According to PET-MAD-S 1.6 (machine-learned potential), MgCdZnHgTe4 (space group Pmm2) has an atomic volume of 33.1 Å³ per atom. At the CAM-B3LYP level, Cs2NaLi2Br5 (space group C2/m) shows a calculated band gap of 8.69 eV. At the DFT-HSE06 level, ZnP2 (space group R3m) (+1% biaxial strain in the (11-20) plane) shows a D(E) averaged from about 0.2 eV below to about 0.2 eV above E_F of 0.272 states/eV per atom and a mean magnitude of the group velocity on the Fermi surface of 11.09 10⁵ m/s. According to DFT-r2SCAN, Ga3AlN2Sb2 (space group Pm) has a crystal density of 5.547 g cm⁻³, a mean NN distance of 2.122 angstrom, a cell parameter a of 4.459 angstrom, a unit-cell edge length b of 3.374 angstrom, a c-axis length of 10.10 angstrom and a β (conventional cell) of 90.26 deg. According to MS0, Zr3NbAl2C2 (space group P-3m1) (P-3m1 ordered phase, 0% dissimilar pairs) (remark: doubtful: it includes the strain energy of another functional's geometry) has a total energy with respect to the P3m1-ordered phase of 8.780 meV per atom. According to r²SCAN+D4, Al7PAs2Sb4 (space group R3m) (pressurized to 4 GPa) has an atomic volume of 24.6 Å³ per atom. At the DFT (LDA) level, LiTiIrSn (space group F-43m) shows an electron band mass of 0.85 m_0. At the PBEsol+D3(BJ) level, Ca2Al2Te5 (space group P-3m1) shows an atomic volume of 30.6 Å³ per atom. At the DFT (LDA) level, Ca2WInO6 (space group Fm-3m) (at 6 GPa) (remark: doubtful: the average over energy may be far from the value at the Fermi level itself, and can even change the other way) shows a D(E) averaged from about 0.2 eV below to about 0.2 eV above E_F of 0.698 states/eV per atom. At the PET-OMat-S (machine-learned potential) level, Ti2P (space group Pnma) shows a bulk modulus B_0 of 152 GPa. Measurements on CsHP2MoO9 (P21/c) find a volume of 15.16 Å³/atom (diffraction). At the DFT-HSE06 level, CsHP2MoO9 (space group P21/c) shows an atomic volume of 16.3 Å³ per atom. At the DFT-r2SCAN level, Ni5CuGa4 (space group P4/mmm) (-1.6% isotropic strain within the (001) plane) shows a D(E) averaged from about 0.2 eV below to about 0.2 eV above E_F of 0.453 states/eV per atom and a ⟨σ_∥⟩ (tension positive) of -1.422 GPa.